Simulation summary

At the hybrid DFT (HSE06) level, NaAgFe2S4 (Pc) shows a cell volume per atom of 22.5 Å3/atom.

According to r²SCAN+rVV10, Au5Fe2As3 (Pm) has a highest magnetic moment on any atom of 3.06 μ_B, a magnetisation μ_0M of 0.00 T, an absolute value of the spin polarization at E_F of 0.00 % and an energy by which FM order is favored over the best competing order of -31 meV per magnetic atom.

At the DFT (r2SCAN) level, Be2ZnSi3N6 (C2) shows a magnetization M of 0.00 Bohr magnetons per atom.

At the DFT (r2SCAN) level, LaMn3AlN4 (P-1) shows a ΔE_f of -0.99 eV per atom.

At the DFT (r2SCAN) level, SiOF2 (Ama2) shows a ΔE_f of -3.26 eV per atom.

According to r²SCAN+U, VLuO3 perovskite has a K_0 of 204 GPa.

At the DFT (r2SCAN) level, Cr5C3 (R-3m) shows a calculated density of 5.96 g/cm³, an E_coh per atom of 4.96 eV per atom and a density of states at the Fermi level of 0.54 per eV per atom.

According to r²SCAN+U, WV2O7 (P2_1/c) (remark: the magnetic order is undecided) has a highest magnetic moment on any atom of 0.87 μ_B, a magnetisation μ_0M of 0.00 T and an energy by which FM order is favored over the best competing order of 0.0 meV per magnetic atom.

According to r²SCAN+rVV10, ZnBiLaO4 (P-1) has a calculated density of 6.08 g/cm³, an energy above the lowest-energy combination of other phases of 179 meV/atom and an E_coh per atom of 4.98 eV per atom.

At the DFT (r2SCAN) level, a (1 0 0)-oriented Sc4O5 surface (I4/m) shows a workfunction of 2.79 eV.

According to r²SCAN+U, Ga2Fe5O10 (C2) has a ΔE_f of -1.79 eV per atom.

According to DFT (r2SCAN), Th8PaNi18Ir27 (P6/mmm) has a cell volume per atom of 16.0 Å3/atom.

At the DFT (r2SCAN) level, Ba3WP4 (Pnma) shows a computed minimum direct energy gap of 1.09 eV.

According to r²SCAN+rVV10, SbB3O6 (C2) has a calculated density of 3.89 g/cm³, an energy above the lowest-energy combination of other phases of -23 meV/atom and an E_coh per atom of 6.20 eV per atom.

At the DFT (r2SCAN) level, Ru4Si3 (Pnma) (no spin) shows a calculated density of 9.13 g/cm³, an E_coh per atom of 6.15 eV per atom and a density of states at the Fermi level of 0.388 per eV per atom.

According to r²SCAN+U, V3O4 (I4_1md) has a cell volume per atom of 10.8 Å3/atom.

At the DFT (r2SCAN) level, Mn2SeS (P-6m2) shows a computed band-gap energy of 1.08 eV.

According to DFT (r2SCAN), FeGaB (Pmmm) (remark: the magnetic order is undecided) has a highest magnetic moment on any atom of 2.73 μ_B, a magnetisation μ_0M of 0.21 T, an absolute value of the spin polarization at E_F of 17 % and an energy by which FM order is favored over the best competing order of -2 meV per magnetic atom.

At the r²SCAN+U level, TiSrBaF6 (Pc) shows a computed band-gap energy of 1.95 eV.

At the HSE06+D3 level, MgMoF8 (P-3) shows a cell volume per atom of 13.3 Å3/atom.

According to DFT (r2SCAN), a (11-28)-oriented PtY2As2 surface (P6_3/mmc) has an E_surf of 1.09 J m⁻².

Experiment gives AgVO3 (C2/c) a volume of 14.08 Å³/atom (diffraction). According to r²SCAN+rVV10, alpha-AgVO3 (C2/c) has a cell volume per atom of 13.6 Å3/atom.

At the r²SCAN+U level, Ti4GaO8 (Cm) shows a ΔE_f of -2.98 eV per atom.

According to r²SCAN+rVV10, Cu3SiTe (P21) has a calculated density of 6.63 g/cm³, an energy above the lowest-energy combination of other phases of 71 meV/atom, an E_coh per atom of 3.97 eV per atom and a density of states at the Fermi level of 0.19 per eV per atom.